Simulation summary

| compound | symmetry | case | method | remark | theoretical E_gap [eV] | measured |
|---|---|---|---|---|---|---|
| ordered Zr₀.₅Hf₀.₅O₂ | No. 115 | - | GW (G0W0@PBEsol) | - | 6.00 | - |
| Ba₄InNbO₈ (barium indium niobium oxide) | No. 12 | at 12 GPa | WC | - | 2.25 | - |
| 4H-SnS₂ | - | - | r²SCAN+D3(BJ) | - | 1.38 | band gap 2.22 eV (4-layer polytype, optical absorption) |
| β-NaS | No. 194 | +1% uniaxial strain along [0001] | hybrid DFT (HSE06) | - | 2.32 | - |
| Nb₃VO₈ (niobium vanadium oxide) | No. 65 | -1% uniaxial strain along [010] | hybrid DFT (HSE06) | not the ground state | 0.00 | - |
| Au₂WS₄ (gold tungsten sulfide) | No. 16 | - | HSE06@PBE | - | 1.12 | - |
| SeS₂ | No. 5 | at 1 GPa | HSE06@PBE | - | 1.93 | - |
| Nb₄CS₃ | No. 156 | - | DFT (LDA) | - | 0.00 | - |
| tetragonal PbTiO₃ | - | - | hybrid DFT (HSE06) | - | 2.95 | - |
| Ta3Al5 | Pmmm | -2% biaxial strain in the (001) plane | DFT-PBE | - | 0.00 | - |
| AlGa₂P₃ (aluminum gallium phosphide) | No. 44 | at 8 GPa | PBE0@PBE | - | 2.72 | - |
| Al₂SSe₂ | No. 156 | at 3 GPa | hybrid DFT (HSE06) | - | 0.96 | - |
| Sr₂InVO₆ (strontium indium vanadium oxide) | No. 225 | on the lattice of Sr2InTaO6 | DFT-PBEsol | - | 1.47 | - |
| Bi₃SbPO₄Cl | No. 8 | -1.2% biaxial strain in the (001) plane | PBE+D3 | - | 0.97 | - |
| M'-type YTaO₄ | - | +1% biaxial strain in the (010) plane | HSE06@PBE | - | 5.93 | unstrained YTaO4 (P2/c): band gap 5.1 eV (powder, absorption edge and luminescence excitation) |
| MgCl₂ (magnesium chloride) | No. 51 | - | PBE+D3(BJ) | - | 4.36 | MgCl2 (R-3m): band gap 9.2 eV |
| BaCaZr2O6 | Imm2 | on the lattice of BaCaTi2O6 | RPBE | - | 3.90 | - |
| InAlSe₃ (indium aluminum selenide) | No. 12 | - | DFT-PBEsol | doubtful: the gap is so narrow that the bands may be crossed or inverted | 0.07 | - |
| bulk Janus 3R-MoSSe | - | - | PBE0 | - | 1.85 | MoSSe (Janus 1H monolayer, P3m1): optical gap 1.75 eV (monolayer, 77 K, photoluminescence) |
| cubic BaTiO₃ | - | -1.2% biaxial strain in the (001) plane | B3LYP | - | 3.32 | unstrained BaTiO3 (Pm-3m): band gap 3.41 eV (thermal gap from high-temperature equilibrium conductivity (above 600 C), conductivity minimum vs PO2) |
| ZrPtS₄ (zirconium platinum sulfide) | No. 10 | -1% biaxial strain in the (100) plane | DFT (LDA) | - | 0.39 | - |
| Mo₃InTe₃ (molybdenum indium telluride) | No. 176 | -1% uniaxial strain along [11-20] | hybrid DFT (HSE06) | - | 0.00 | unstrained Mo3InTe3 (P63/m): band gap 0 eV (a metal, no gap) |
| BaSrTi2O6 | Fm-3m | +0.5% uniaxial strain along [110] | GLLB-SC | - | 3.78 | Ba0.5Sr0.5TiO3 (alloy, Pm-3m): optical gap 3.05 eV (film, spin-coated at 5500 rpm on Si, annealed at 850 C, Tauc plot from reflectance) |
| ZrAsBr | - | two-dimensional (2D) nanosheet, +4% biaxial strain in its plane | hybrid DFT (HSE06) | - | 2.53 | - |